Simulation summary

Crystal & Symmetry & Case & Method & Remark & Result & measured \\
\hline
Mg$_2$STe & P$\bar{4}$m2, #115 & - & DFT-PBEsol & - & atomic volume 27.4 Å³/atom & - \\
B1 zirconium nitride & - & -1% biaxial strain in the (001) plane & DFT-r2SCAN & - & atomic volume 11.9 Å³/atom & unstrained ZrN (Fm-3m): volume = 11.99 Å³/atom (diffraction) \\
alpha-tantalum & - & -0.75% biaxial strain in the (001) plane & DFT-PBEsol & - & atomic volume 17.6 Å³/atom & unstrained Ta (Im-3m): volume = 18.06 Å³/atom (diffraction) \\
AgNiSn$_2$ & P$\bar{3}$m1, #164 & - & MACE-MPA-0 (machine-learned potential) & without LO-TO splitting & highest-frequency Γ mode without LO–TO splitting 182 cm-1 & - \\